{"compound": "indium vanadium molybdenum oxide (In11VMo12O48)", "space_group": "#65", "method": "HSE06 hybrid DFT", "volume [Å³ per atom]": 12}
{"compound": "barium platinum oxide (Ba2PtO3)", "space_group": "#71", "method": "an optimally tuned hybrid (PBE-based, with a spin-orbit correction)", "theoretical excess of the least direct gap over the band gap, by the optimally tuned hybrid [eV]": 0.10}
{"compound": "strontium gallium arsenide (Sr3Ga2As4)", "space_group": "#15", "method": "r²SCAN+rVV10", "density [g/cm³]": 4.86, "energy above competing phases [meV/atom]": -7, "cohesive energy [eV/atom]": 3.74, "experiment": "density 4.847 g/cm³ (single crystal, 200 K, calculated from X-ray cell)"}
{"compound": "strontium phosphide (SrP3)", "space_group": "#12", "method": "r2SCAN meta-GGA", "density [g/cm³]": 3.35, "energy above competing phases [meV/atom]": -34, "cohesive energy [eV/atom]": 3.78}
{"compound": "Li2TeS3", "space_group": "#14", "method": "r²SCAN+rVV10", "volume [Å³ per atom]": 20}
{"compound": "yttrium silver telluride (YAg3Te3)", "space_group": "#148", "system": "start: r²SCAN", "method": "G₀W₀@r²SCAN", "least direct gap by G0W0 from r2SCAN [eV]": 1.93, "excess of the least direct gap over the band gap by G0W0 from r2SCAN [eV]": 0.00}
{"compound": "rock-salt lead polonide", "system": "(1 0 0) slab, atoms: as cut, against: InP", "method": "r²SCAN+rVV10", "semilocal ionisation energy [eV]": 4.61, "semilocal electron affinity [eV]": 4.03}
{"compound": "cerium nickel ruthenium boride (Ce2Ni3Ru3B4)", "space_group": "#10", "method": "r2SCAN meta-GGA", "largest atomic moment [μB]": 0.57, "magnetisation [T]": 0.09, "size of the spin polarisation at Fermi level [%]": 59, "lead of parallel spins over the best other order [meV per magnetic atom]": 7}
{"compound": "MgFeTi(PO4)3", "space_group": "#161", "method": "r²SCAN+U (on a learned potential's structures, which DFT didn't relax again where its forces were small, with any size correction from that potential's own relaxations)", "migration barrier for interstitial H in all three directions [eV]": 0.93}
{"compound": "Ag2HgGeTeS3", "space_group": "#8", "method": "an optimally tuned hybrid (PBE-based)", "tuned share of exact exchange at short range [%]": 28.6, "spread of the Wannier function that it's tuned on [Å²]": 2.98}
{"compound": "Ca2TiO4", "space_group": "P4122", "method": "r2SCAN meta-GGA", "volume [Å³ per atom]": 14}
{"compound": "Zr2SeS2", "space_group": "C2/m", "method": "r²SCAN+rVV10", "density [g/cm³]": 5.10, "energy above competing phases [meV/atom]": 11, "cohesive energy [eV/atom]": 5.95, "states at Fermi level [per eV per atom]": 0.45}
{"compound": "CuNbO3", "space_group": "C2/m", "method": "HSE06 hybrid DFT", "net magnetic moment [μB per atom]": 0.0}
{"compound": "Sr16SnGe15O48", "space_group": "#225", "method": "r²SCANh", "volume [Å³ per atom]": 11}
{"compound": "lead nickel tantalum oxide (PbNi7Ta16O48)", "space_group": "#2", "method": "r²SCAN+U", "shear modulus [GPa]": 85, "Young's modulus [GPa]": 223}
{"compound": "tantalum nickel nitride (Ta4Ni2N)", "space_group": "#227", "system": "(3 3 1) slab, non-spin-polarized", "method": "r2SCAN meta-GGA", "surface energy [J/m²]": 3.1}
{"compound": "Nb6Cu7 intermetallic", "space_group": "#166", "system": "(10-14) slab", "method": "r2SCAN meta-GGA", "surface energy [J/m²]": 2.3}
{"compound": "lutetium pyrosilicate (Lu2Si2O7)", "space_group": "#12", "method": "HSE06 hybrid DFT", "theoretical least direct gap [eV]": 6.54, "experiment": "optical gap 7.15 eV (10 K, exciton peak in synchrotron VUV luminescence excitation)"}
{"compound": "bismuth platinum oxide (Bi3Pt3O11)", "space_group": "#201", "method": "r2SCAN meta-GGA", "formation energy [eV per atom]": -1.0}
{"compound": "Cd4Te3O11(TeO3)", "space_group": "P-1", "system": "(001) surface", "method": "r2SCAN meta-GGA", "surface energy [J/m²]": 0.6}
{"compound": "orthorhombic copper zinc germanium sulfide", "method": "r2SCAN meta-GGA", "formation energy [eV per atom]": -0.6}
{"compound": "NiGeTeO6", "space_group": "#102", "method": "r²SCAN+U", "density [g/cm³]": 6.38, "energy above competing phases [meV/atom]": -5}
{"compound": "Cd2GeS4", "space_group": "#121", "method": "HSE06 hybrid DFT", "theoretical least direct gap [eV]": 3.12, "theoretical band gap with spin-orbit coupling [eV]": 3.00, "density [g/cm³]": 3.93, "energy above competing phases [meV/atom]": 1}
{"compound": "CaYBiSe4", "space_group": "P2/m", "system": "start: r²SCAN", "method": "G₀W₀@r²SCAN", "least direct gap by G0W0 from r2SCAN [eV]": 2.48, "excess of the least direct gap over the band gap by G0W0 from r2SCAN [eV]": 0.31}